{"compound": "thallium zirconium sulfide Tl4ZrS4", "space_group": "P-1", "method": "HSE06 hybrid DFT", "theoretical least direct gap [eV]": 2.13}
{"compound": "Nb-Ga compound Nb5Ga4", "space_group": "P6_3/mcm", "measured": "volume 16.60 Å³/atom (diffraction)", "method": "DFT-LDA", "volume [Å³/atom]": 15.8}
{"compound": "olivine-type LiMgAsO4", "method": "r²SCAN+rVV10", "density [g/cm³]": 3.79, "energy above competing phases [meV/atom]": 4, "cohesive energy [eV/atom]": 4.78}
{"compound": "Nb-Ni-Sn compound NbNi9Sn2", "space_group": "P4/mmm", "method": "r2SCAN meta-GGA", "volume [Å³/atom]": 12.4}
{"compound": "Ag2SnTe2Se", "space_group": "Cmc2_1", "method": "the study of doping limits (r²SCAN, against HSE06's band edges)", "p-type doping limit above the valence-band top [eV]": -0.10}
{"compound": "Gd2OSe2", "space_group": "Pnma", "method": "r2SCAN meta-GGA", "density [g/cm³]": 7.14, "energy above competing phases [meV/atom]": 0, "cohesive energy [eV/atom]": 5.93}
{"compound": "(100)-oriented Cu2SeCl surface", "space_group": "I-42d", "method": "r²SCAN+rVV10", "work function [eV]": 5.90}
{"compound": "disodium metasilicate (Na2SiO3)", "space_group": "Cmc2_1", "measured": "formation enthalpy -360.4 kcal/mol (single crystal, 298 K)", "method": "r²SCAN+rVV10", "formation energy [eV/atom]": -2.58}